Task: estimate the TPSS result for ordered Hf0.25Ti0.75C (C2/m, no. 12) (remark: doubtful: it includes the strain energy of another functional's geometry).
Answer: formation energy per atom -1.0 eV/atom

Task: estimate the GGA-PBE result for MnGeN2 (P3m1, no. 156) (+1% (0001) biaxial strain) (remark: not the ground state).
Answer: average volume per atom 11 Å³/atom

Task: estimate the WC result for ZrTi2Ba3O9 (Cmmm, no. 65).
Answer: average volume per atom 13 Å³/atom

Task: estimate the PBE+D3 result for rock-salt KBr (P = 3 GPa).
Answer: hole conductivity effective mass (directional harmonic mean) 1.147 m0

Q: What does SevenNet-0 (machine-learned potential) give for Mo2WTaN2 (P2_1/m, no. 11) (remark: without LO-TO splitting)?
A: The top zone-centre optical mode is 592 1/cm.

Q: What does PET-MAD-S 1.6 (machine-learned potential) give for WNb3TaC5 (R3m, no. 160)?
A: The average volume per atom is 11 Å³/atom.

Task: estimate the GGA-PBEsol result for ZnHg2Pd (Pmm2, no. 25) (+3% (001) biaxial strain).
Answer: distance from mercury to the furthest atom in its first coordination sphere 3.178 angstrom and (001) out-of-plane strain -5.044 %

Q: What does PBE+D3(BJ) give for LiPO2 (P3m1, no. 156)?
A: The formation energy per atom is -1.5 eV/atom.

Q: What does DFT-LDA give for chalcopyrite AlAgTe2 (under uniaxial strain of -1.5% in the [100] direction)?
A: The E_strained − E_unstrained is 0.700 meV per atom and the σ_uniaxial (tensile > 0) is -0.505 GPa.

Q: What does GGA-PBEsol give for WSnLi6S8 (P-42m, no. 111) (at the lattice parameters of Li6GeWS8) (remark: doubtful: the gap is so narrow that the bands may be crossed or inverted)?
A: The theoretical Eg (direct) is 0.305 eV.

Task: estimate the PBE+U result for ordered Hf0.5Ti0.5O2 (P2_1/c, no. 14).
Answer: theoretical Eg (direct) 2.540 eV

Task: estimate the PBEsol+SOC result for MoVTaSi6 (P2, no. 3).
Answer: DOS within ~0.2 eV of EF 0.406 states/eV per atom

Task: estimate the r2SCAN+rVV10 result for Ga2Al2N3As (P3m1, no. 156).
Answer: DOS within ~0.2 eV of EF 0.124 states/eV per atom

Task: estimate the PBE+D3 result for Al3P2As (P3m1, no. 156).
Answer: formation energy per atom -0.6 eV/atom

Task: estimate the r²SCAN result for Cs2PbBrI5 (I4mm).
Answer: formation energy per atom -1.2 eV/atom

Q: What does GGA-PBE give for Nb2CN (P4/nmm, no. 129)?
A: The average volume per atom is 11 Å³/atom.

Task: estimate the GGA-PBEsol result for Mo2TiNbN4 (Pmmm) (on the lattice of Hf2TiNbN4).
Answer: mean nearest-neighbour distance 2.177 angstrom and ⟨dNN⟩ (Mo site, 6-fold coordination) 2.201 angstrom

Q: What does GGA-PBE give for AlAg2Li (P4/mmm, no. 123) (+1.5% (001) biaxial strain)?
A: The softest optical mode frequency at q = 0 (negative if unstable) is 78.98 1/cm.

Task: estimate the PBE+D3 result for Bi3Sr2Cs5 (I4/mmm, no. 139).
Answer: theoretical energy band gap 0.0 eV

Task: estimate the SevenNet-l3i5 (machine-learned potential) result for ordered Sn0.5Ge0.5S (R-3m, no. 166).
Answer: bulk elastic modulus 59 GPa

Task: estimate the DFT-LDA result for In (I-43d, no. 220).
Answer: average volume per atom 24 Å³/atom
As measured, In (I4/mmm) has a volume of 25.49 Å³/atom (diffraction).

Q: What does r²SCAN give for AlGaYN3 (P3m1, no. 156)?
A: The formation energy per atom is -1.0 eV/atom.

Task: estimate the vdW-DF-cx result for defect chalcopyrite CdIn2Se4 (I-4).
Answer: bulk elastic modulus 36 GPa

Task: estimate the rVV10 result for SnSrSe2Te (R3m, no. 160).
Answer: formation energy per atom -0.8 eV/atom

Q: What does HSE06@PBE give for cubic SrF2 (Fm-3m)?
A: The theoretical Eg (direct) is 9.184 eV.

Task: estimate the GGA-PBEsol result for TiHf2GeO8 (Cm, no. 8) (+1% (001) biaxial strain).
Answer: E_strained − E_unstrained 2.347 meV per atom and mean in-plane normal stress in the tension-positive convention 3.010 GPa

Task: estimate the PBE+U result for NbFe3Li3O8 (R-3m, no. 166).
Answer: theoretical energy band gap 0.0 eV

Task: estimate the DFT-LDA result for hexagonal-diamond Ge (P6_3/mmc, no. 194) (remark: without LO-TO splitting).
Answer: top zone-centre optical mode 293 1/cm
In experiments on it, the highest zone-centre phonon is 299 cm⁻¹ (4-layer polytype, powder, Raman).

Q: What does r2SCAN+rVV10 give for Cs2PbMgBr6 (Pmm2)?
A: The electron effective mass m* is 0.23 m0.

Q: What does DFT-LDA give for ordered Sn0.1Si0.4Ge0.5 (Cm, no. 8) (under uniaxial strain of +1.5% in the [001] direction)?
A: The E_strained − E_unstrained is 2.398 meV per atom and the σ_uniaxial (tensile > 0) is 2.351 GPa.

Task: estimate the PBE+U result for Al4Ga4Ni4Gd (I4/mmm, no. 139).
Answer: magnetic moment per atom 0.6 μB per atom

Task: estimate the GGA-PBE result for NiVSi (F-43m, no. 216).
Answer: bulk elastic modulus 167 GPa